## In2AlP2As (P3m1)
GW (G0W0@PBE) results
calculated bandgap energy: 1.37 eV

## Si3CGe2 (P3m1), +3% biaxial strain in the (0001) plane
SCAN results
calculated bandgap energy: 0.00 eV

## B2 N1 P1 (P3m1)
HSEsol results
calculated bandgap energy: 0.92 eV

## ordered Ta0.4Nb0.6N (Amm2)
GGA-PBE results
calculated bandgap energy: 0.00 eV

## ordered In0.5Ga1.5O3 (Cm), +3.6% biaxial strain in the (100) plane
HSE06@PBE results
calculated bandgap energy: 2.88 eV
observed: In0.5Ga1.5O3 (alloy): band gap 4.55 eV (film)

## B1 N1 (P-6m2)
GW (G0W0@PBE) results
calculated bandgap energy: 5.77 eV
observed: optical gap 6.04 eV (deep-UV cryogenic micro-photoluminescence of the exciton)

## ordered CoGe0.25Si0.75 (R3), +2% uniaxial strain along [11-20]
WC results
calculated bandgap energy: 0.00 eV

## B1 P1 (F-43m), on the lattice of BAs
GGA-PBE results
calculated bandgap energy: 1.49 eV
observed: unstrained B1 P1 (adamantine, F-43m): band gap 2.0 eV (300 K)